First-principles data

PBEsol predicts that Si substituting for P in AlPO4 in I-4 (1 in 5) has a lattice constant a of 5.138 Å, a c-axis lattice parameter of 7.524 Å, a mean dopant-site bond length (CN = 4) of 1.618 Å and a volumetric strain based on volume per atom of 4.928 %.

PBEsol gives LiNbS₃ in #148 a lattice constant a of 6.151 Å, a c-axis lattice parameter of 17.39 Å, a mass per unit volume of 3.429 g/cm³, an avg. NN distance rNN of 2.368 Å and a shortest interatomic distance of 2.330 Å.

PBEsol predicts that an antimony atom occupying a cadmium lattice site (Sb_Cd) in hexagonal caesium cadmium bromide (1 in 6) has a lattice constant a of 7.631 Å, a c-axis lattice parameter of 6.811 Å, a mean dopant-site bond length (CN = 6) of 2.908 Å and a volumetric strain based on volume per atom of 1.890 %.

PBEsol predicts that TiSiGe in #13 has a lattice constant a of 4.842 Å, a b lattice parameter of 8.621 Å, a c-axis lattice parameter of 4.838 Å, a mass per unit volume of 5.616 g/cm³, an avg. NN distance rNN of 2.537 Å and a lattice angle β of the conventional cell of 119.5 °.

PBE predicts that indium pyrosilicate (In₂Si₂O₇) in #12 has a lattice constant a of 6.712 Å, a b lattice parameter of 8.729 Å, a c-axis lattice parameter of 4.759 Å, a mass per unit volume of 4.862 g/cm³, an avg. NN distance rNN of 1.731 Å and a lattice angle β of the conventional cell of 103.0 °. Experiment gives In2Si2O7 (C2/m) a = 6.626, b = 8.604, c = 4.707 Å (single crystal, 300 K, single-crystal X-ray diffraction, on the paper's own axes) and a density of 5112 kg/m³.

PBEsol predicts that a gallium atom occupying an aluminum lattice site (Ga_Al) (next to 1 As and 3 Sb) in In₂Al₂SbAs₃ in #160 (1 in 8) has a lattice constant a of 4.248 Å, a c-axis lattice parameter of 41.60 Å, a mean dopant-site bond length (CN = 4) of 2.575 Å and a volumetric strain based on volume per atom of -0.145 %.

r2SCAN gives Pb₂SeTe in #2 a lattice constant a of 4.494 Å, a b lattice parameter of 7.765 Å and a c-axis lattice parameter of 7.795 Å.

PBE gives Cu3Au-type PdAu₃ a lattice constant a of 4.100 Å.

r2SCAN gives GaBPAs in #156 a lattice constant a of 3.583 Å and a c-axis lattice parameter of 6.075 Å.

r2SCAN gives a germanium atom occupying a gallium lattice site (Ge_Ga) (site 3 of 6) in Ga₃N₂P in #156 (1 in 18) a lattice constant a of 3.408 Å, a c-axis lattice parameter of 16.91 Å, an average distance from the impurity site to its closest neighbour of 1.912 Å and a volumetric strain based on volume per atom of 0.693 %.

PBE gives WCu in #129 a lattice constant a of 3.213 Å, a c-axis lattice parameter of 5.577 Å, a mass per unit volume of 14.27 g/cm³, an avg. NN distance rNN of 2.599 Å and a mean W–neighbor distance (14 nearest neighbors) of 2.855 Å.

PBEsol predicts that a substitutional aluminum dopant (Al_Pd) in face-centered cubic palladium (1 in 27) has a lattice constant a of 3.868 Å, a mean dopant-site bond length (CN = 12) of 2.707 Å and a volumetric strain based on volume per atom of -0.315 %.

PBE gives a 2D slab of cadmium(II) bromide (CdBr₂) a lattice constant a of 4.058 Å and a thickness between the outermost atoms of 3.135 Å.

PBEsol predicts that a germanium atom occupying an arsenic lattice site (Ge_As) in TlBPAs in #160 (25% Ge) has a lattice constant a of 3.695 Å, a c-axis lattice parameter of 19.68 Å, a mean dopant-site bond length (CN = 3) of 2.189 Å and a volumetric strain based on volume per atom of -1.643 %.

r2SCAN predicts that a molybdenum atom occupying a titanium lattice site (Mo_Ti) in AlB2-type titanium diboride (1 in 8) has a lattice constant a of 3.033 Å, a c-axis lattice parameter of 3.216 Å, a mean dopant-site bond length (CN = 12) of 2.388 Å and a volumetric strain based on volume per atom of -0.012 %.

rev-vdW-DF2 gives a gallium atom occupying a copper lattice site (Ga_Cu) in CuSnO₂ in #99 (25% Ga) a lattice constant a of 3.860 Å, a c-axis lattice parameter of 4.328 Å, a mean dopant-site bond length (CN = 4) of 1.930 Å and a volumetric strain based on volume per atom of 0.958 %.

PBEsol predicts that a zirconium atom occupying a scandium lattice site (Zr_Sc) (site 1 of 2) in YScAl₂N₄ in #5 (1 in 4) (remark: doubtful) has a lattice constant a of 6.264 Å, a b lattice parameter of 12.59 Å and a volumetric strain based on volume per atom of 0.092 %.

PBEsol predicts that a gallium atom occupying a silicon lattice site (Ga_Si) (next to 1 Nb, 9 Si, 1 Ta and 3 W) in TaNbWSi₆ in #3 (1 in 24) has a lattice constant a of 4.712 Å, a b lattice parameter of 6.527 Å, a c-axis lattice parameter of 4.739 Å, a mean dopant-site bond length (CN = 14) of 2.827 Å and a volumetric strain based on volume per atom of 0.517 %.

PBEsol gives an indium atom occupying a tin lattice site (In_Sn) in SnSiGe₂ in #115 (1 in 8) a lattice constant a of 4.097 Å, a c-axis lattice parameter of 5.876 Å, a mean dopant-site bond length (CN = 4) of 2.580 Å and a volumetric strain based on volume per atom of -0.177 %.

PBEsol gives MgCaO₂ in #166 a lattice constant a of 3.184 Å, a c-axis lattice parameter of 15.61 Å, a mass per unit volume of 3.502 g/cm³, an avg. NN distance rNN of 2.220 Å and a shortest interatomic distance of 2.186 Å.

PBEsol predicts that a niobium atom occupying a zirconium lattice site (Nb_Zr) in monoclinic zirconium oxide in #14 (1 in 8) has a lattice constant a of 5.118 Å, a b lattice parameter of 5.185 Å, a c-axis lattice parameter of 5.307 Å, a mean dopant-site bond length (CN = 7) of 2.111 Å and a volumetric strain based on volume per atom of -0.772 %.

r2SCAN gives a nitrogen atom occupying an oxygen lattice site (N_O) in lithia (Li₂O) in #166 (under +2% of biaxial strain in the (111) plane, 25% N) a lattice constant a of 3.291 Å, a c-axis lattice parameter of 8.081 Å, a mean dopant-site bond length (CN = 8) of 2.044 Å and a volumetric strain based on volume per atom of 3.218 %.

PBEsol gives an iron atom occupying a ruthenium lattice site (Fe_Ru) (site 2 of 2) in PbRu₃O₈ in #12 (1 in 6) a lattice constant a of 8.952 Å, a b lattice parameter of 6.399 Å, a c-axis lattice parameter of 4.644 Å, a mean dopant-site bond length (CN = 6) of 1.903 Å and a volumetric strain based on volume per atom of -1.945 %.

r2SCAN predicts that a phosphorus atom occupying a selenium lattice site (P_Se) (site 5 of 5) in Cd₄Hg₂SSe₅ in #156 (1 in 15) has a lattice constant a of 4.309 Å, a c-axis lattice parameter of 21.18 Å, a mean dopant-site bond length (CN = 4) of 2.494 Å and a volumetric strain based on volume per atom of -0.759 %.

PBE+D3(BJ) gives InGaS2 in P-6m2 a lattice constant a of 3.730 Å and a c-axis lattice parameter of 15.86 Å.

PBEsol predicts that a titanium atom occupying a zirconium lattice site (Ti_Zr) in HfZrSi₂S₂ in #99 (1 in 4) has a lattice constant a of 3.498 Å, a c-axis lattice parameter of 7.918 Å, a mean dopant-site bond length (CN = 9) of 2.664 Å and a volumetric strain based on volume per atom of -1.442 %.

PBE gives a sulfur atom occupying an arsenic lattice site (S_As) (site 2 of 2) in In₄Ga₂PNAs₄ in #21 (12.5% S) a lattice constant a of 5.798 Å, a b lattice parameter of 17.42 Å, a c-axis lattice parameter of 5.827 Å, a mean dopant-site bond length (CN = 4) of 2.586 Å and a volumetric strain based on volume per atom of 0.070 %.

PBE gives a titanium atom occupying an yttrium lattice site (Ti_Y) (site 3 of 4) in YInN₂ in #44 (1 in 8) a lattice constant a of 4.812 Å, a b lattice parameter of 4.815 Å, a c-axis lattice parameter of 19.08 Å, a mean dopant-site bond length (CN = 6) of 2.260 Å and a volumetric strain based on volume per atom of -1.288 %.

PBE predicts that a sulfur atom occupying an oxygen lattice site (S_O) (site 7 of 8) in Ta₃NbO₁₀ in #8 (1 in 20) has a lattice constant a of 7.901 Å, a b lattice parameter of 7.817 Å, a c-axis lattice parameter of 6.919 Å, a mean dopant-site bond length (CN = 3) of 2.431 Å and a volumetric strain based on volume per atom of 3.204 %.

PBE+D3(BJ) predicts that a tantalum atom occupying a tungsten lattice site (Ta_W) (next to 6 Se) in W₂Se₃Te in #156 (1 in 8) has a lattice constant a of 3.352 Å, a c-axis lattice parameter of 12.88 Å, a mean dopant-site bond length (CN = 6) of 2.572 Å and a volumetric strain based on volume per atom of 0.485 %.

r2SCAN+D3(BJ) gives MgSnO₂ in #6 a lattice constant a of 6.176 Å, a b lattice parameter of 3.996 Å and a c-axis lattice parameter of 8.319 Å.

PBE predicts that Au4N3Cl3 in C2 has a lattice constant a of 11.56 Å, a b lattice parameter of 5.132 Å, a c-axis lattice parameter of 8.138 Å, a mass per unit volume of 7.958 g/cm³, an avg. NN distance rNN of 2.144 Å and a lattice angle β of the conventional cell of 126.0 °.